When an ultrathin sheet of Sr2CuO2I2 (biaxial in-plane strain ε = -1%) is calculated with DFT-PBE, the energy difference ΔE with respect to the unstrained lattice is 2.120 meV atom⁻¹.

When RbLaPb2O6 (space group P4/mmm) is calculated with DFT-PBEsol, the ΔHf is -1.61 eV atom⁻¹.

When ordered Cd0.5Zn0.5S (space group C2/m) (cell parameters taken from CuZnS2) is calculated with DFT-PBEsol, the calculated Eg^dir is 0.998 eV.

When MoTi2VO8 (space group Cmm2) is calculated with DFT-PBE, the ΔHf is -2.56 eV atom⁻¹.

When boron arsenide (space group P-6m2) is calculated with DFT (LDA), the bulk modulus B is 64 GPa. As measured, BAs (zinc blende, F-43m) has a bulk modulus of 148 GPa.

When HfNb2C3 (space group C2/m) (C2/m configuration, 39% heteroatomic pairs) is calculated with DFT (LDA) (remark: doubtful: it includes the strain energy of another functional's geometry), the ΔHf is -0.76 eV atom⁻¹.

When SbTe4 (space group P4/mcc) is calculated with DFT-PBEsol, the mass density is 6.753 g/cm³, the average nearest-neighbor distance ⟨dNN⟩ is 2.931 angstrom, the lattice constant a is 6.366 angstrom, the unit-cell parameter c is 7.671 angstrom and the mean distance between the antimony site and the 8 closest atoms is 3.194 angstrom.

We ran DFT-PBE on Zr2NbN3 (space group Cmmm) and found that its average volume per atom is 11.7 Å^3/atom.

We ran SevenNet-l3i5 (machine-learned potential) on MgHgZnO3 (space group P3m1) and found that its ΔHf is -1.33 eV atom⁻¹.

When ScIn2GaN4 (space group P3m1) is calculated with DFT-PBE (remark: doubtful), the static dielectric constant ε0 is 13.7.

We ran revPBE on YSc4InN6 (space group C2) and found that its hole effective mass (harmonic mean over directions) is 0.453 m_0.

We ran DFT (LDA) on ordered Mg0.5Zn0.5O (space group R-3m) (uniaxial strain ε = +1.2% along [0001]) and found that its calculated Eg^dir is 2.608 eV. In the lab, Mg0.5Zn0.5O (alloy, P63mc) shows a band gap of 4.5 eV (film).

We ran DFT (LDA) on MnCo2Au (space group Pmm2) and found that its calculated VBM–CBM gap is 0.00 eV.

When Co5Cu (space group P-62m) (uniaxial [1-100] strain of +3.6%, laterally clamped) is calculated with DFT-PBEsol, the average nearest-neighbor distance ⟨dNN⟩ is 2.463 angstrom, the minimum first-shell distance around Cu is 2.477 angstrom and the maximum first-shell Cu–neighbour separation r_max is 2.548 angstrom.

When Sc2Ge2S5 (space group P-3m1) is calculated with PBEsol0, the calculated Eg^dir is 1.997 eV.

When ordered Sc0.5Al0.5N (space group P4/mmm) is calculated with PET-OMAD-S (machine-learned potential), the average volume per atom is 9.9 Å^3/atom.

We ran DFT-PBE on ordered Cd0.5Zn0.5O (space group P3m1) (+1% equibiaxial strain in (0001)) (remark: without LO-TO splitting) and found that its highest Γ-point phonon frequency is 500 cm⁻¹.

When ZrTaTi2Ge2Si6 (space group C2) is calculated with DFT-r2SCAN, the mean distance between the tantalum site and the 10 closest atoms is 2.727 angstrom.

We ran PET-OMat-S (machine-learned potential) on La2YScO6 (space group P4/mmm) (at 3 GPa) and found that its average volume per atom is 14.5 Å^3/atom.

When K2NiF4-type Sr2ZrO4 (P = 8 GPa) is calculated with rVV10 (remark: doubtful), the electron effective mass m* is 0.51 m_0.

When CuInBr4 (space group C2/m) (at 1 GPa) is calculated with PBE+D3(BJ) (remark: doubtful), the hole effective mass (harmonic mean over directions) is 1.791 m_0.

We ran SevenNet-0 (machine-learned potential) on ZnInAl (space group P4mm) (remark: doubtful: it relaxed to a cell whose proportions differ from the given one's by over 8%) and found that its ΔHf is 0.10 eV atom⁻¹.

When AgAu2 (space group Immm) (-4.5% equibiaxial strain in (001)) is calculated with DFT-PBEsol, the lattice constant a is 2.725 angstrom, the b is 3.913 angstrom, the unit-cell parameter c is 9.294 angstrom, the mass density is 16.82 g/cm³, the average nearest-neighbor distance ⟨dNN⟩ is 2.725 angstrom and the minimum first-shell distance around Au is 2.725 angstrom.

We ran DFT-PBEsol on Ti3Ir3Ge2Si (space group P3) (cell parameters taken from Ti3Co3Ge2Si) and found that its average nearest-neighbor distance ⟨dNN⟩ is 2.388 angstrom and its mean distance between the iridium site and the 8 closest atoms is 2.510 angstrom.

When CdHgSSe (space group P3m1) (P = 4 GPa) is calculated with DFT-PBEsol, the average volume per atom is 25.2 Å^3/atom.

We ran TPSS on TaRuN2 (space group P3m1) (cell parameters taken from TaNbN2) and found that its N(E) within ~0.2 eV of EF is 0.630 states/eV per atom and its average vF is 3.178 10⁵ m/s.

When As2Sb2SeTe5 (space group Pm) (+0.5% equibiaxial strain in (001)) is calculated with DFT-PBEsol (remark: doubtful: the gap is so narrow that the bands may be crossed or inverted), the calculated Eg^dir is 0.252 eV.

We ran DFT (LDA) on Bi2Te2Se (space group R3m) (uniaxial strain ε = -0.8% along [1-100]) and found that its calculated Eg^dir is 0.286 eV. When unstrained Bi2Te2Se (R-3m) is measured, the band gap is 0.29 eV (maximum of Bi2Te3-Bi2Se3 alloy series, near this composition).

When TaVMoO8 (space group Cm) (-4.5% (100) biaxial strain, out-of-plane dimension fixed) is calculated with WC, the calculated VBM–CBM gap is 0.95 eV.

When SrPbZr2O6 (space group Pmm2) is calculated with DFT-PBEsol (remark: doubtful), the electron effective mass m* is 1.29 m_0.

When lithium tetrachloroaluminate (space group P-42c) is calculated with DFT-PBE, the calculated Eg^dir is 5.698 eV.

We ran MS2 on ordered W0.75Mo0.25O3 (space group I4mm) (remark: doubtful) and found that its electron effective mass m* is 0.24 m_0.